BaSb2B2O7 (R32) / OFR2 (remark: doubtful: it includes the strain energy of another functional's geometry) / formation enthalpy: -2.15 eV/atom
In2SnSe (I-42d) / PBEsol / bulk elastic modulus: 40 GPa
Zr2VSi2Ge (Cmmm) / PBEsol (remark: without LO-TO splitting) / ω_max(Γ): 372 cm^-1
ZnTlAlS4 (I-4) / PBEsol (remark: without LO-TO splitting) / ω_max(Γ): 430 cm^-1
KTlCd2F4Cl2 (I4mm), at 1 GPa / PBEsol / frequency of the lowest Γ-point optical mode (negative values denote imaginary frequencies): 53.78 cm^-1
VMoN2 (Amm2) / PBEsol / frequency of the lowest Γ-point optical mode (negative values denote imaginary frequencies): 219.0 cm^-1 / electron-phonon coupling constant λ: 0.370 / electronic mean free path at T = 300 K: 7.383 nm
Al3P2As (I-4m2), +2% biaxial strain in the (001) plane / GFN1-xTB (tight binding) / cell volume per atom: 21.8 Å^3/atom
Pt5Pd (Cmmm), applied [001]–[100] shear of +3% / r2SCAN (remark: without LO-TO splitting) / ω_max(Γ): 203 cm^-1
BaSrPdGa (R3m) / PBEsol / formation enthalpy: -0.52 eV/atom
ZrVC (Cmmm), in the unit cell of TiVC / r2SCAN / avg. NN distance r_NN: 2.031 angstrom / Zr-site bond length averaged over the 3 nearest neighbours: 2.108 angstrom
CdAlNO (Pmc2_1), in the unit cell of ZnAlNO / DD-RSH-CAM / theoretical lowest direct bandgap: 4.226 eV
tetragonal rutile SnO2, (110)-plane biaxial strain: +2.4% / PBEsol / cell volume per atom: 12.7 Å^3/atom [experiment: unstrained SnO2 (P42/mnm): volume = 11.91 Å³/atom (diffraction)]